PET-MAD-S 1.6 (machine-learned potential) run on In₂B₂N₃As (space group Cm), P = 5 GPa finished: atomic volume = 12.3 Å^3/atom
PBE run on RuNiAl2 (space group P4mm), +0.5% uniaxial strain along [001] finished: DOS near E_F (about ±0.4 eV) = 0.468 states/eV per atom, strain energy = 0.238 meV atom⁻¹, uniaxial normal stress (compression negative) = 1.207 GPa
PET-OMAD-S (machine-learned potential) run on GaAlAsSb (space group P3m1) finished: bulk elastic modulus = 55 GPa
PET-OMAD-S (machine-learned potential) run on rhombohedral double perovskite Ba₂BiTaO₆, under biaxial strain of +2% in the (0001) plane finished: atomic volume = 15.9 Å^3/atom
TPSS run on SnGe₃Si₂N₈ (space group Pm), uniaxial [100] strain of -1.5% finished: theoretical VBM–CBM gap = 2.26 eV
PBEsol run on CuHgZnO₃ (space group Cm), P = 8 GPa finished: atomic volume = 10.8 Å^3/atom
PET-OMAD-S (machine-learned potential) run on HfZrCN (space group P4/mmm) finished: second-order elastic constant C44 = 127.5 GPa, Poisson's ratio from the Hill-averaged bulk and shear moduli = 0.226, longitudinal wave speed c_L in a polycrystal = 6.622 km/s, transverse elastic wave velocity in the polycrystal = 3.939 km/s, Debye temperature from elastic wave velocities = 567.0 K
SevenNet-l3i5 (machine-learned potential) run on RuNiGe₄ (space group R3̄m) finished: formation energy from the elements = -0.20 eV atom⁻¹
GFN1-xTB (tight binding) run on ZrPtS₂Se₂, nanosheet finished: theoretical VBM–CBM gap = 0.55 eV
PET-OMat-S (machine-learned potential) run on ordered Zr₀.₁₂₅Ti₀.₈₇₅N (space group C2/m) finished: formation energy from the elements = -1.76 eV atom⁻¹
PBE run on SrCaHf₂O₆ (space group P4/mmm) finished: CBM effective mass = 0.50 mₑ
PET-MAD-S 1.6 (machine-learned potential) run on KCaCO₃F (space group P6̄m2), under biaxial strain of +2% in the (0001) plane, other dimensions fixed finished: strain energy = 4.883 meV atom⁻¹, mean biaxial stress (tension positive) = 2.602 GPa
PBEsol run on ordered Ta₀.₅Nb₀.₅Mo (space group P2/m), uniaxial [100] strain of +3.6% finished: DOS near E_F (about ±0.2 eV) = 0.652 states/eV per atom, mean Fermi velocity ⟨v_F⟩ = 6.168 10⁵ m/s, uniaxial normal stress (compression negative) = 5.283 GPa
LDA run on Rb₂TiCl₆ (space group Fm3̄m), in the Rb₂ZrCl₆ lattice finished: theoretical VBM–CBM gap = 2.00 eV
PBEsol run on ordered NiGe₀.₅Si₀.₅ (space group Pmc2₁), under biaxial strain of -1.5% in the (001) plane finished: unit-cell edge length a = 3.372 Å, unit cell dimension b = 5.540 Å, lattice parameter c = 5.271 Å, crystallographic density D_x = 7.356 g/cm^3, average distance from each atom to its closest neighbor = 2.288 Å, minimum first-shell distance around Ni = 2.264 Å
PBE run on SnSSe, sheet (remark: doubtful) finished: IP = 6.39 eV
PBEsol run on CoAg (space group P6₃/mmc), in the CoPd lattice finished: DOS near E_F (about ±0.2 eV) = 1.138 states/eV per atom, mean Fermi velocity ⟨v_F⟩ = 2.955 10⁵ m/s, degree of spin polarisation around E_F = -74.36 %, largest atomic spin magnetic moment = 1.662 μB
LDA run on ordered Al₀.₇₅In₀.₂₅ (space group Pm3̄m) (remark: without LO-TO splitting) finished: highest Γ-point phonon frequency = 251 1/cm
HSE06 run on GaB₂As₃ (space group P3m1) finished: theoretical VBM–CBM gap = 0.84 eV
GW (G₀W₀@PBE) run on CdZnSSe (space group P3m1) finished: theoretical VBM–CBM gap = 1.69 eV [experiment: Cd0.5Zn0.5S0.5Se0.5 (wurtzite, P63mc): band gap = 2.45 eV (film, 300 K, optical transmission)]
PET-OMat-S+D3(BJ) (machine-learned potential) run on CdHgS2 (space group P3m1), on the lattice of CdHgSe2 finished: G_Hill = 17.12 GPa, polycrystalline Young's modulus (Hill) = 42.82 GPa, second-order elastic constant C11 = 53.16 GPa, second-order elastic constant C12 = 20.25 GPa, second-order elastic constant C13 = 12.78 GPa, second-order elastic constant C33 = 59.66 GPa
SevenNet-0+D3(BJ) (machine-learned potential) run on ordered Ba₀.₅Sr₀.₅F₂ (space group P4/mmm) finished: atomic volume = 18.5 Å^3/atom
MACE-MPA-0 (machine-learned potential) run on ordered Ta₀.₇₅Nb₀.₂₅Ru (space group Pmmm) finished: formation energy from the elements = -0.30 eV atom⁻¹
PBEsol run on ordered Hf₀.₂₅Zr₀.₇₅N (space group P6̄m2), under biaxial strain of -1.5% in the (0001) plane finished: atomic volume = 11.4 Å^3/atom
PET-OMAD-S (machine-learned potential) run on TaMo2CuAl7 (space group Cm) finished: formation energy from the elements = -0.25 eV atom⁻¹
GFN1-xTB (tight binding) run on Al₃PAs₂ (space group P3m1), under biaxial strain of +1% in the (0001) plane finished: strain energy = 1.844 meV atom⁻¹, mean biaxial stress (tension positive) = 1.347 GPa
Stillinger-Weber (force field) run on ZnHgSeTe (space group Pmm2) finished: atomic volume = 28.0 Å^3/atom
r²SCAN run on ordered PdGe₀.₅Si₀.₅ (space group P2₁/m), applied [001]–[100] shear of +1.5% finished: average distance from each atom to its closest neighbor = 2.463 Å, minimum first-shell distance around Pd = 2.440 Å, first-shell Pd bond distance (max.) = 3.102 Å
r²SCAN run on HgCdSeTe (space group P222₁) finished: E − E(Pmm2 ordering) = -0.733 meV atom⁻¹
PBE run on HfSn3O8 (space group P-4m2) finished: theoretical VBM–CBM gap = 1.17 eV
LDA run on ordered In₀.₅Ga₀.₅S (space group R3m) finished: CBM effective mass = 0.13 mₑ
PBE+U run on CaCr₂P₂O₁₀ (space group Fddd) finished: net magnetic moment μ = 0.27 μB/atom